Crystal	Symmetry	System	experimental value	Theory	Remark	Result
LaHfN₃	Amm2	-	-	the learned potential PET-MAD, at its own relaxed structure and not DFT's	-	equilibrium volume predicted by a machine-learned interatomic potential 13.80 Å³ per atom; MLIP formation energy (MLIP-relaxed structures) -1.340 eV atom⁻¹; ML-potential decomposition energy (negative if stable, all structures relaxed with the same potential) 207 meV per atom
NbV2O6	Pmn21	-	-	PBE+U	-	mean atomic volume 11.0 Å³ per atom
KAuHfTe₃	P2₁/m	-	-	DFT-r2SCAN	-	magnetic moment per atom 0.00 μB/atom
MnSnCl₄	Fdd2	-	-	r²SCAN+U	-	largest altermagnetic band splitting 0.15 eV; mean altermagnetic band splitting 0.033 eV; stabilization energy of the best altermagnetic state over the best non-altermagnetic state 2.5 meV per magnetic atom
RbNdTe2	P63/mmc	-	-	DFT-PBE	-	density 5.01 g/cm³
α-strontium carbodiimide	-	-	-	G₀W₀@r²SCAN	-	computed E_g,dir − E_g (G0W0, no excitonic effects) 0.61 eV
Na₂CoH₅	P4/mmm	-	-	DFT-PBE	-	magnetic moment per atom 0.00 μB/atom
beryllium silicon nitride (BeSiN₂)	P4₁2₁2	-	-	DFT-r2SCAN	-	magnetic moment per atom 0.00 μB/atom
LaRh₂Te₂	P4/nmm	-	-	DFT-r2SCAN	-	computed band-gap energy 0.00 eV
BaInAlSe₄	Ama2	-	-	r²SCAN+rVV10	-	formation energy from the elements -1.38 eV atom⁻¹
LiSbS₂	C2/c	-	-	DFT-r2SCAN	-	magnetic moment per atom 0.00 μB/atom
BaCu₂O₂	Cmcm	-	-	DFT-r2SCAN	-	formation energy from the elements -1.48 eV atom⁻¹
Ba2BiCrO6	Fm-3m	-	-	r²SCAN+rVV10	-	formation energy from the elements -2.33 eV atom⁻¹
K2NaInAs2	Ibam	-	-	r²SCAN+rVV10	-	G 15 GPa; modulus of elasticity 37 GPa
AuIrS₂	P2/c	-	-	DFT-HSE06	-	computed band-gap energy 0.00 eV
Cs2RbPtAu	P3m1	-	-	HSE06 with spin-orbit coupling	-	HSE06 spin splitting at the conduction band minimum 1 meV; HSE06 Rashba coefficient α_R at the CBM 0.16 eV Å; fraction of the CBM spin texture along a single axis (HSE06) 61 %; HSE06 overall share of conduction-band-edge spins along a single axis 46 %
FeRuO3F2	P-1	double counting: following, kelvin: 600	-	PBEsol+DMFT at 600 K, paramagnetic	-	E_g (DMFT, paramagnetic) 0.8 eV; largest long-time local moment (z component, paramagnetic DMFT) 4.6 μ_B; maximum instantaneous local moment along a single axis (DMFT) 4.68 μ_B
BaSrFe₄O₈	P3̄1m	-	-	DFT-r2SCAN	-	density 4.65 g/cm³; decomposition energy ΔE_d (compound minus competing phases) -38 meV per atom; E_coh per atom 5.41 eV atom⁻¹
CaPd₂P₂	I4/mmm	-	-	DFT-r2SCAN	-	G 51 GPa; modulus of elasticity 135 GPa
KMn₂O₃	Cmc2₁	-	-	r²SCAN+U	-	formation energy from the elements -1.85 eV atom⁻¹
diberyllium carbide (Be₂C)	Fm3̄m	-	density 2.44 g/cm³ (given as specific gravity)	HSE06+D3	-	computed min. direct gap 5.24 eV; density 2.59 g/cm³
Tl3MoCl5	Pc	-	-	r²SCAN+U+rVV10	-	density 5.74 g/cm³; decomposition energy ΔE_d (compound minus competing phases) 62 meV per atom
Li2CrVO4	R-3m	-	-	spin-polarised G₀W₀@r²SCAN	-	energy of the lowest unoccupied d state above the CBM (G0W0 from r2SCAN) 0.00 eV
iron trichloride (FeCl₃)	Pnnm	-	FeCl3 (R-3): volume 23.04 Å³/atom (diffraction)	r²SCAN+U+rVV10	-	mean atomic volume 21.5 Å³ per atom
Na4Ba3Pd3	Cmmm	-	-	r²SCAN+rVV10	-	mean atomic volume 35.3 Å³ per atom
Ta₃B₇	P6/m	-	-	DFT-PBE	-	magnetic moment per atom 0.00 μB/atom
KBaFeH₇	P4̄2₁m	-	-	DFT-r2SCAN	-	formation energy from the elements -0.34 eV atom⁻¹
RbNi₂Te₂	I4/mmm	-	-	r²SCAN+rVV10	the magnetic order is undecided	highest magnetic moment on any atom 0.67 μ_B; μ_0M_s 0.14 T; magnitude of the spin polarisation P at the Fermi energy 14 %; energy of the lowest non-ferromagnetic order relative to the ferromagnetic state 0.0 meV per magnetic atom
CuAlSnS4	I-4	-	-	DFT-HSE06	-	computed band-gap energy 2.32 eV
iron(III) oxyhydroxide (FeO(OH))	Cm	-	-	r²SCAN+U	-	magnetic moment per atom 0.25 μB/atom
Cr₂VF₆	P2₁/c	-	-	DFT-r2SCAN	-	computed band-gap energy 0.92 eV
Li3Mo2N4	Pmc21	-	-	DFT-r2SCAN	-	formation energy from the elements -0.74 eV atom⁻¹